| compound | space group | case | method | remark | result | measured |
|---|---|---|---|---|---|---|
| MgV<sub>2</sub>O<sub>2</sub>F<sub>8</sub> | - | sheet | r2SCAN meta-GGA | - | a-axis length 6.420 Å; length of lattice vector b 8.498 Å; vertical height h between the lowest and highest atoms 6.041 Å | - |
| tetragonal CdSiP<sub>2</sub> | I-42d | platinum on the cadmium site, 1 in 10 | DFT (PBEsol) | - | substitution energy E<sub>sub</sub> 0.22 eV | - |
| hcp Ag | P63/mmc | - | DFT (PBEsol) | - | mean atomic volume 16.7 Å^3/atom | volume = 17.81 Å³/atom (diffraction) |
| (010)-oriented monoclinic BaCuCrTe<sub>3</sub> surface | P2<sub>1</sub>/m | 6.3 Å film | optB88-vdW | - | net magnetization 0.50 μB per atom | - |
| triclinic PtBr<sub>2</sub>I<sub>2</sub> | P-1 | neutral iodine vacancy (site 1 of 2), 30-atom cell | DFT-LDA | doubtful | net magnetic moment of the simulation cell (spin only) 0.497 μB; largest atomic spin magnetic moment 0.119 μB | - |
| A15 Nb3Sn | Pm-3n | Ti substituting for Sn, 1 in 8 | r2SCAN meta-GGA | - | substitution energy E<sub>sub</sub> 0.40 eV | - |
| (100)-oriented tetragonal LiMgBN<sub>2</sub> surface | I-4m2 | 11.3 Å film | HSEsol | - | ionization energy 5.57 eV | - |
| BaFe2Se4 | I4/m | (101) surface, 8.6 Å film | r2SCAN meta-GGA | not the ground state; doubtful | mean nearest-neighbor separation 2.373 Å; separation of the film's two opposite outermost atomic planes 8.335 Å; minimum nearest-neighbour distance 2.188 Å | - |
| trigonal TaWMo<sub>2</sub>N<sub>4</sub> | P-3m1 | titanium on the molybdenum site, 1 in 8 | r2SCAN meta-GGA | - | a-axis length 2.853 Å; lattice parameter c 11.52 Å; mean distance between the dopant and its 6 nearest neighbours 2.136 Å; volumetric strain based on volume per atom -0.363 % | - |
| orthorhombic SnGeO<sub>4</sub> | Cmmm | arsenic on the oxygen site (next to 2 Ge and 1 Sn), 1 in 16 | HSE06 hybrid DFT | - | calculated widest band gap in the vicinity of the Fermi level 0.699 eV; calculated electronic gap between occupied and empty levels 0.699 eV; net magnetic moment of the simulation cell (spin only) 1 μB; largest atomic spin magnetic moment 0.456 μB | - |
| trigonal Ag<sub>2</sub>RhBr<sub>6</sub> | P-31m | - | DFT-LDA | - | DOS within ~0.2 eV of E<sub>F</sub> 0.931 states/eV per atom | - |
| rhombohedral Y<sub>8</sub>CP<sub>3</sub>S<sub>4</sub> | R-3m | neutral yttrium self-interstitial, 32-atom cell, from the pure elements | r2SCAN+SOC | doubtful: it includes the strain energy of another functional's geometry | E<sub>f</sub> 5.38 eV | - |
| monoclinic Ag<sub>5</sub>F<sub>3</sub>Br<sub>2</sub> | C2/m | neutral silver vacancy (4-fold site), 30-atom cell, from the pure elements | r2SCAN meta-GGA | - | E<sub>f</sub> 0.88 eV | - |
| triclinic Ag<sub>2</sub>AlGaSTe<sub>3</sub> | P1 | - | r2SCAN meta-GGA | - | effective mass of electrons 0.14 m0 | - |
| beta-TaNO | P2<sub>1</sub>/c | - | SevenNet-l3i5 (machine-learned potential) | - | mean atomic volume 10.9 Å^3/atom | volume = 10.66 Å³/atom (diffraction) |
| monoclinic CaBiTeSeBr | C2/m | - | PET-OMat-S+D3(BJ) (machine-learned potential) | - | G<sub>H</sub> 10.21 GPa; VRH-averaged elastic modulus E 26.87 GPa; Γ-point frequency of the computational cell's topmost phonon branch 219.0 cm-1; E<sub>mix</sub> (ref. CaBiSe<sub>2</sub>Br and CaBiTe<sub>2</sub>Br, both C2/m) 3.500 meV/atom; isotropic Poisson ratio (VRH) 0.316; longitudinal wave speed c<sub>L</sub> in a polycrystal 2.630 km s⁻¹ | - |
| monoclinic Mg<sub>3</sub>AuZn<sub>8</sub> | Cm | neutral zinc antisite on the magnesium site (next to 1 Au, 3 Mg and 12 Zn), 36-atom cell, from the pure elements | r2SCAN meta-GGA | - | E<sub>f</sub> 0.72 eV | - |
| Pd2B | Pnnm | - | HSEsol | - | DOS within ~0.2 eV of E<sub>F</sub> 0.214 states/eV per atom | - |
| orthorhombic Ba<sub>2</sub>Mg<sub>2</sub>AlGa | Imma | - | r2SCAN meta-GGA | - | mass per unit volume 3.689 g/cm^3; mean nearest-neighbor separation 3.120 Å; a-axis length 6.811 Å; length of lattice vector b 6.844 Å; lattice parameter c 16.22 Å; avg. distance from Ga to its 4 NNs 2.882 Å | - |
| tetragonal YRh<sub>4</sub>Si<sub>2</sub> | P4<sub>2</sub>/mnm | indium on the silicon site, 1 in 8 | MACE-MPA-0 (machine-learned potential) | - | substitution energy E<sub>sub</sub> 2.14 eV | - |
| MoMn2Al | P4/mmm | - | PET-OMat-S (machine-learned potential) | without LO-TO splitting | maximum zone-center phonon frequency (no LO-TO splitting) 350 cm-1 | - |
| hexagonal RuCo<sub>3</sub> | P-6m2 | - | DFT (PBEsol) | - | E<sub>form</sub> 0.11 eV per atom | - |
| orthorhombic CaMgSn | Pnma | cadmium on the magnesium site, 12.5% Cd | HSE06 hybrid DFT | - | DOS within ~0.4 eV of E<sub>F</sub> 0.097 states/eV per atom | - |
| Pb2TiRuO6 | Pm | - | SevenNet-0+D3(BJ) (machine-learned potential) | doubtful: the cell and its end members may not have kept one structure | E<sub>mix</sub> (ref. PbRuO<sub>3</sub> and PbTiO<sub>3</sub>, both P21/m) 3.901 meV/atom | - |
| hexagonal YCo<sub>3</sub>Cu<sub>2</sub> | P6/mmm | neutral interstitial boron atom, 36-atom cell, from the pure elements | r2SCAN meta-GGA | - | E<sub>f</sub> 0.56 eV | - |
| (100)-oriented monoclinic Zn<sub>2</sub>ZrF<sub>8</sub> surface | C2/m | 9.4 Å film | DFT (PBEsol) | - | EA 3.43 eV | - |
| tetragonal NiAl<sub>5</sub> | P4/mmm | - | MACE-MPA-0 (machine-learned potential) | - | lowest ω<sub>opt</sub>(Γ) (< 0 if imaginary) 72.01 cm-1 | - |
| cubic Fe<sub>2</sub>Al<sub>3</sub>Si | Fd-3m | - | r2SCAN meta-GGA | - | a-axis length 10.66 Å | a = 10.806 Å (single crystal, single-crystal X-ray diffraction) |
| Mo3Ir | Pm-3n | Ta substituting for Mo, 16.7% Ta | rMS-RPBEl | - | DOS within ~0.4 eV of E<sub>F</sub> 1.027 states/eV per atom | - |
| rhombohedral NaBa<sub>3</sub>RuO<sub>6</sub> | R-3c | cobalt on the ruthenium site, 1 in 4 | HSE06 hybrid DFT | not the ground state | a-axis length 10.07 Å; lattice parameter c 11.84 Å; mean distance between the dopant and its 6 nearest neighbours 1.896 Å; volumetric strain based on volume per atom -0.967 % | - |
| (110)-oriented tetragonal Ta<sub>3</sub>V<sub>2</sub>C<sub>5</sub> surface | I4/mmm | 6.5 Å film | r2SCAN meta-GGA | - | DOS within ~0.2 eV of E<sub>F</sub> 0.572 states/eV per atom | - |
| monoclinic Ag<sub>2</sub>CuAl | C2/m | - | DFT (PBEsol) | - | mean atomic volume 14.9 Å^3/atom | - |